| compound | space group | case | functional | result | experimental value |
|---|---|---|---|---|---|
| CSi₆ | R3m, rhombohedral | - | r²SCAN | unit-cell parameter a 3.642 angstrom; unit-cell edge length c 63.26 angstrom | - |
| Hf₂N₂Se | Immm, orthorhombic | P substituting for Se (P_{Se}), 1 in every 5 substituted | HSE06 | unit-cell parameter a 3.576 angstrom; unit-cell edge length b 4.097 angstrom; unit-cell edge length c 11.91 angstrom; mean distance between the dopant and its 4 nearest neighbours 2.754 angstrom; atomic volume change ΔΩ/Ω0 -0.372 % | - |
| CuS₂Y | P2₁2₁2₁, orthorhombic | - | r²SCAN | unit-cell parameter a 4.210 angstrom; unit-cell edge length b 6.059 angstrom; unit-cell edge length c 12.56 angstrom | - |
| ordered HfSe₁.₅Te₀.₅ | Pm, monoclinic | - | HSE06+D3 | unit-cell parameter a 6.512 angstrom; unit-cell edge length b 3.792 angstrom; unit-cell edge length c 6.557 angstrom; mass density 7.400 g/cm3; average nearest-neighbor distance ⟨dNN⟩ 2.691 angstrom; β angle of the conventional unit cell 90.28 degrees | - |
| ClH₂Y | P6/mmm, hexagonal | Se substituting for Cl (Se_{Cl}), 25% Se doping | r²SCAN | unit-cell parameter a 3.847 angstrom; unit-cell edge length c 5.309 angstrom; mean distance between the dopant and its 2 nearest neighbours 2.691 angstrom; atomic volume change ΔΩ/Ω0 1.664 % | - |
| beta-gallium selenide | P6₃/mmc, hexagonal | - | r2SCAN+D3(BJ) | unit-cell parameter a 3.754 angstrom; unit-cell edge length c 16.06 angstrom | a = 3.76, c = 15.94 Å (X-ray diffraction) |
| antifluorite lithium oxide | - | Ru substituting for Li (Ru_{Li}), 1 in every 32 substituted | HSE06 | unit-cell parameter a 4.629 angstrom; mean distance between the dopant and its 4 nearest neighbours 2.211 angstrom; atomic volume change ΔΩ/Ω0 3.792 % | - |
| GdS₂ (gadolinium disulfide) | P2₁/c, monoclinic | - | PBEsol | unit-cell parameter a 7.867 angstrom; unit-cell edge length b 3.881 angstrom; unit-cell edge length c 7.757 angstrom | a = 7.926 Å (diffraction, on the paper's own axes) |
| In₅Zn₂Zr₄ | P2/m, monoclinic | - | r²SCAN | unit-cell parameter a 7.502 angstrom; unit-cell edge length b 3.213 angstrom; unit-cell edge length c 9.552 angstrom; mass density 7.742 g/cm3; average nearest-neighbor distance ⟨dNN⟩ 2.809 angstrom; β angle of the conventional unit cell 94.79 degrees | - |
| Ca₃Li₄N₆Si₂ | C2/m, monoclinic | C substituting for N (C_{N}) (4-fold site), 1 in every 12 substituted | r²SCAN | unit-cell parameter a 5.824 angstrom; unit-cell edge length b 9.661 angstrom; unit-cell edge length c 5.984 angstrom; mean distance between the dopant and its 2 nearest neighbours 1.909 angstrom; atomic volume change ΔΩ/Ω0 1.105 % | - |
| Se₄SnZr | P2₁/m, monoclinic | Ga substituting for Sn (Ga_{Sn}), 1 in every 6 substituted | r2SCAN+D3(BJ) | unit-cell parameter a 9.011 angstrom; unit-cell edge length b 3.762 angstrom; unit-cell edge length c 9.136 angstrom; mean distance between the dopant and its 6 nearest neighbours 2.658 angstrom; atomic volume change ΔΩ/Ω0 -1.530 % | - |
| Ti3B4 | Immm | Fe substituting for Ti (12-fold site), 6.67% Fe | r²SCAN | unit-cell parameter a 3.028 angstrom; unit-cell edge length b 3.255 angstrom; unit-cell edge length c 13.67 angstrom; mean distance between the dopant and its 12 nearest neighbours 2.413 angstrom; atomic volume change ΔΩ/Ω0 -0.568 % | - |
| Al₅NbRh₄ | P4/mmm, tetragonal | - | r²SCAN | unit-cell parameter a 2.959 angstrom; unit-cell edge length c 15.87 angstrom | - |
| alpha-RbN3 | I4/mcm | K substituting for Rb, 1 in 8 | HSE06 | unit-cell parameter a 6.349 angstrom; unit-cell edge length c 7.558 angstrom; mean distance between the dopant and its 8 nearest neighbours 3.061 angstrom; atomic volume change ΔΩ/Ω0 -1.486 % | - |
| H₃LiNi | R3̄m, rhombohedral | - | r²SCAN | unit-cell parameter a 4.539 angstrom; unit-cell edge length c 5.571 angstrom; mass density 3.441 g/cm3; average nearest-neighbor distance ⟨dNN⟩ 1.739 angstrom; average distance between Li and its 12 nearest neighbours 2.271 angstrom | - |
| CdF₂ (cadmium fluoride) | P4₂/mnm, tetragonal | Ga substituting for Cd (Ga_{Cd}), 1 in every 8 substituted | r²SCAN | unit-cell parameter a 5.080 angstrom; unit-cell edge length c 3.465 angstrom; mean distance between the dopant and its 6 nearest neighbours 1.927 angstrom; atomic volume change ΔΩ/Ω0 -2.328 % | - |
| GeN₄Y₂Zn | Pm, monoclinic | C substituting for N (C_{N}) (next to 2 Ge), 1 in every 16 substituted | r²SCAN | unit-cell parameter a 5.319 angstrom; unit-cell edge length b 3.489 angstrom; unit-cell edge length c 6.827 angstrom; mean distance between the dopant and its 2 nearest neighbours 2.054 angstrom; atomic volume change ΔΩ/Ω0 1.041 % | - |
| Ti₂N (dititanium nitride) | P3̄1m, trigonal | - | r²SCAN | unit-cell parameter a 5.160 angstrom; unit-cell edge length c 4.752 angstrom; mass density 4.989 g/cm3; average nearest-neighbor distance ⟨dNN⟩ 2.085 angstrom; shortest interatomic contact 2.084 angstrom | Ti2N (P42/mnm): density = 4.913 g/cm³ (X-ray density) |
| GeMnTe₃ | R3̄, rhombohedral | - | r2SCAN+rVV10 | unit-cell parameter a 6.923 angstrom; unit-cell edge length c 20.54 angstrom; mass density 5.963 g/cm3; average nearest-neighbor distance ⟨dNN⟩ 2.599 angstrom; average interlayer spacing 6.848 angstrom | - |
| Ge₃Zr | - | film with its surfaces parallel to the (001) planes, roughly 10 angstroms thick | PBEsol | unit-cell parameter a 3.844 angstrom; unit-cell edge length b 19.49 angstrom; average nearest-neighbor distance ⟨dNN⟩ 2.572 angstrom; vertical distance between the top and bottom atoms 7.811 angstrom | - |
| α-strontium metatantalate | - | Ca substituting for Sr (Ca_{Sr}), 1 in every 4 substituted | HSE06 | unit-cell parameter a 11.07 angstrom; unit-cell edge length b 7.604 angstrom; unit-cell edge length c 5.566 angstrom; mean distance between the dopant and its 8 nearest neighbours 2.541 angstrom; atomic volume change ΔΩ/Ω0 -1.314 % | - |
| double perovskite La₂MgO₆Ti | - | Br substituting for O (Br_{O}) (site 3 of 3), 1 in every 24 substituted | r²SCAN | unit-cell parameter a 5.642 angstrom; unit-cell edge length b 5.743 angstrom; unit-cell edge length c 9.719 angstrom; mean distance between the dopant and its 2 nearest neighbours 2.410 angstrom; atomic volume change ΔΩ/Ω0 4.911 % | - |
| CdAs₂ (cadmium diarsenide) | I4₁22, tetragonal | Nb substituting for Cd (Nb_{Cd}), 1 in every 8 substituted | r²SCAN | unit-cell parameter a 8.048 angstrom; unit-cell edge length c 4.629 angstrom; mean distance between the dopant and its 4 nearest neighbours 2.601 angstrom; atomic volume change ΔΩ/Ω0 -1.745 % | - |
| CoPdSb₂ | P3̄m1, trigonal | - | PBEsol | unit-cell parameter a 3.951 angstrom; unit-cell edge length c 5.343 angstrom | - |
| Au₄InSrZn | I4̄m2, tetragonal | - | r²SCAN | unit-cell parameter a 7.160 angstrom; unit-cell edge length c 5.523 angstrom | - |
| SnO | Pca21 | Cu substituting for Sn, 1 in 16 | r2SCAN+rVV10 | unit-cell parameter a 5.354 angstrom; unit-cell edge length b 5.508 angstrom; unit-cell edge length c 5.191 angstrom; mean distance between the dopant and its 3 nearest neighbours 1.886 angstrom; atomic volume change ΔΩ/Ω0 0.580 % | - |
| MoPt₅ | P6̄2m, hexagonal | - | r²SCAN | unit-cell parameter a 4.809 angstrom; unit-cell edge length c 4.570 angstrom; mass density 19.44 g/cm3; average nearest-neighbor distance ⟨dNN⟩ 2.756 angstrom; shortest interatomic contact 2.735 angstrom | - |
| NbMoSe2Te2 | P-6m2 | Br substituting for Te, 1 in 8 | r2SCAN+rVV10 | unit-cell parameter a 3.489 angstrom; unit-cell edge length c 13.29 angstrom; mean distance between the dopant and its 3 nearest neighbours 2.600 angstrom; atomic volume change ΔΩ/Ω0 -2.149 % | - |
| Al₂GaP₃ | P3m1, trigonal | - | r²SCAN | unit-cell parameter a 3.865 angstrom; unit-cell edge length c 9.463 angstrom | - |
| Bi₃Sb₂ScTe₉ | P3m1, trigonal | Sn substituting for Bi (Sn_{Bi}) (site 3 of 3), 1 in every 9 substituted | r2SCAN+D3(BJ) | unit-cell parameter a 4.291 angstrom; unit-cell edge length c 31.16 angstrom; mean distance between the dopant and its 6 nearest neighbours 3.138 angstrom; atomic volume change ΔΩ/Ω0 -0.911 % | - |
| Ti2Te | C2/m | - | r²SCAN | unit-cell parameter a 14.24 angstrom; unit-cell edge length b 3.652 angstrom; unit-cell edge length c 9.496 angstrom; mass density 6.011 g/cm3; average nearest-neighbor distance ⟨dNN⟩ 2.757 angstrom; β angle of the conventional unit cell 91.42 degrees | - |
| Co₂MgP₂ | I4/mmm, tetragonal | In substituting for Mg (In_{Mg}), 1 in every 5 substituted | r²SCAN | unit-cell parameter a 3.771 angstrom; unit-cell edge length c 8.932 angstrom; mean distance between the dopant and its 16 nearest neighbours 2.907 angstrom; atomic volume change ΔΩ/Ω0 1.468 % | - |